Computed values

MoW₂Si₆ (C222, No. 21), under 12 GPa
functional: MACE-MPA-0 (machine-learned potential)
mean atomic volume: 12.9 Å³ per atom

CuNi (Pm3̄m, No. 221)
functional: PBEsol
remark: doubtful
electronic DOS in a window of about ±0.2 eV centered on the Fermi energy: 1.215 states/eV per atom
spin polarisation in the vicinity of the Fermi level: -45.84 %

W₃NbS₈ (P6̄m2, No. 187)
functional: LDA
remark: doubtful: it includes the strain energy of another functional's geometry
formation energy per atom: -1.08 eV/atom

h-Al₂Ti, under uniaxial strain of -2% in the [010] direction
functional: PBE
electronic DOS in a window of about ±0.2 eV centered on the Fermi energy: 0.442 states/eV per atom
strain energy: 3.703 meV/atom
σ (uniaxial, tension positive): -3.607 GPa

Ga₅InSe₄S₂ (Cm, No. 8), (100) in-plane biaxial strain of +1.2%
functional: PBE+D3
harmonic mean of the directional hole effective masses: 0.245 m0

Ge₃In₂O₆ (I4/mmm, No. 139)
functional: r²SCAN
remark: doubtful
harmonic mean of the directional hole effective masses: 1.095 m0

SnO₂ (P6₃mc, No. 186), (0001) in-plane biaxial strain of +1.5%
functional: GW (G₀W₀@PBE)
calculated smallest direct gap: 2.328 eV
measured: SnO2 (P42/mnm): band gap 3.5 eV (n-type electrode)

Sn₃Pb₂C₅ (C2, No. 5)
functional: LAK
remark: doubtful: the gap is so narrow that the bands may be inverted
average electron effective mass: 0.02 m0

wurtzite AlSb
functional: SCAN
Debye characteristic temperature from elastic data: 295.4 K
measured: AlSb (F-43m): Debye temperature 292 K (referred to 0 K)

WTa₂Si₆ (C222, No. 21)
functional: LAK
remark: doubtful: it includes the strain energy of another functional's geometry
formation energy per atom: -0.27 eV/atom

AlBP₂, sheet
functional: RPBE+D3
CBM depth below vacuum: 3.48 eV

Al₂InAs₂Sb (Imm2, No. 44), under uniaxial strain of -1% in the [001] direction
functional: HSE06
calculated smallest direct gap: 1.118 eV

TiLa₂O₅ (Pnma, No. 62)
functional: PBEsol
harmonic mean of the directional hole effective masses: 2.117 m0

CdZn2Se3 (Cm), Cm order
functional: PET-MAD-S 1.6 (machine-learned potential)
relative energy vs. Imm2 ordering: 9.532 meV/atom

CuAlTi2O6 (R3), -2% uniaxial strain along [1-100]
functional: rigid-ion Morse (force field)
lowest optical-branch frequency at the BZ center (negative for an imaginary mode): 110.7 cm⁻¹

AlTi₄N₃ MAX phase
functional: GFN1-xTB (tight binding)
mean atomic volume: 10.2 Å³ per atom
measured: volume 11.33 Å³/atom (diffraction)